First-principles data

ZrTiGe2O8 (I-4m2, #119) by PBEsol => average volume per atom 11.1 Å^3/atom
LaScAl2O6 (P-3m1) by revTPSS => average volume per atom 12.0 Å^3/atom
PdCoRu2 (P4/mmm, #123) by PET-OMat-S (machine-learned potential) => average volume per atom 13.4 Å^3/atom
MoW2S3Se3 (Cm, #8), +1.5% biaxial strain parallel to (001) by GFN1-xTB (tight binding) => average volume per atom 18.5 Å^3/atom
Pt2MoNb (Pm, #6), +2% biaxial strain parallel to (001) by MACE-MPA-0 (machine-learned potential) => average volume per atom 16.2 Å^3/atom
cubic perovskite SnBaO3, Amm2 symmetry before relaxation by rigid-ion Morse (force field) => average volume per atom 14.0 Å^3/atom; vs expt.: volume 13.87 Å³/atom (diffraction)
NbScS4 (P-6m2, #187) by PBE+D3(BJ) => average volume per atom 19.3 Å^3/atom
B4NPAs2 (Pmm2), at 1.5 GPa by PBE+D3(BJ) => average volume per atom 14.0 Å^3/atom
ordered ZrS0.25Se1.75 (C2, #5) by LDA => average volume per atom 29.3 Å^3/atom
B2 AuZn (Pm-3m), at 4 GPa by PET-OMat-S (machine-learned potential) => average volume per atom 15.6 Å^3/atom; vs expt.: AuZn (Pm-3m) at ambient pressure: volume 15.58 Å³/atom (diffraction)
3R-CuScO2, uniaxial [0001] strain of -1.2% by rigid-ion Morse (force field) => average volume per atom 12.7 Å^3/atom; vs expt.: unstrained CuScO2 (R-3m): volume 12.75 Å³/atom (diffraction)
Hf2CaBaO6 (Pmm2, #25), at 6 gigapascals by SevenNet-0+D3(BJ) (machine-learned potential) => average volume per atom 13.7 Å^3/atom
V3ZrSi2Ge2 (Pm, #6) by r²SCAN => average volume per atom 14.9 Å^3/atom
ordered AlP0.75As0.25 (P-4m2, #115), +2.25% biaxial strain parallel to (001) by GFN1-xTB (tight binding) => average volume per atom 21.9 Å^3/atom
Sr11Eu3Sn3P12 (R3) by PBE+U => average volume per atom 28.0 Å^3/atom
Al4PAs2Sb (Pmm2), +1.6% uniaxial strain along [100] by PBE => average volume per atom 24.5 Å^3/atom
calcite-type GaBO3 (R-3c) by r²SCAN => average volume per atom 8.6 Å^3/atom; vs expt.: volume 8.53 Å³/atom (100 K, diffraction)
cubic Ag2O (Pn-3m, #224), -0.5% biaxial strain parallel to (001) by PET-OMat-S (machine-learned potential) => average volume per atom 18.6 Å^3/atom; vs expt.: unstrained Ag2O (Pn-3m): volume 17.50 Å³/atom (diffraction)
rutile HfO2 (P42/mnm) by MACE-MPA-0+D3(BJ) (machine-learned potential) => average volume per atom 12.6 Å^3/atom; vs expt.: HfO2 (P21/c): volume 11.53 Å³/atom (diffraction)
Fe2PdCo (P3m1) by PET-OMat-S (machine-learned potential) => average volume per atom 12.6 Å^3/atom
hcp Mo, at 6 gigapascals by PBEsol => average volume per atom 15.2 Å^3/atom; vs expt.: Mo (Im-3m) at ambient pressure: volume 15.59 Å³/atom (diffraction)
InGaPSb (R3m, #160), uniaxial [0001] strain of +0.8% by LAK => average volume per atom 28.8 Å^3/atom
MnS2 (Pnnm, #58), +4.5% biaxial strain parallel to (001) by SevenNet-l3i5 (machine-learned potential) => average volume per atom 14.7 Å^3/atom; vs expt.: unstrained MnS2 (Pa-3): volume 18.76 Å³/atom (diffraction)
Sr2HfNbO6 (I4/m), -2.25% biaxial strain in the (100) plane by r²SCAN => average volume per atom 13.0 Å^3/atom